r2SCAN+rVV10 run on ZnPdF6 (R-3) finished: volume = 11.7 Å³ per atom; vs experimental value: volume 12.10 Å³/atom (diffraction)
r2SCAN+rVV10 run on AgC2F6O6S2 (P-1, #2) finished: volume = 13.2 Å³ per atom; vs experimental value: volume 13.86 Å³/atom (293 K, diffraction)
rev-vdW-DF2 run on Bi2MnTe4 (R-3m, #166) finished: volume = 31.6 Å³ per atom; vs experimental value: volume 31.69 Å³/atom (diffraction)
DFT-r2SCAN run on Y6Al2SiS14 (P3) finished: volume = 21.0 Å³ per atom
r2SCAN+rVV10 run on LuNaTe2 (R-3m, #166) finished: volume = 30.0 Å³ per atom
DFT-r2SCAN run on Ti8W56Zn (R3m, #160), ISPIN = 1 finished: volume = 15.9 Å³ per atom
DFT-HSE06 run on β-Y2Si2O7 (C2/m) finished: volume = 13.0 Å³ per atom; vs experimental value: volume 12.91 Å³/atom (100 K, diffraction)
r2SCAN+rVV10 run on ordered ZnSiAs0.5P1.5 (C2, #5) finished: volume = 19.3 Å³ per atom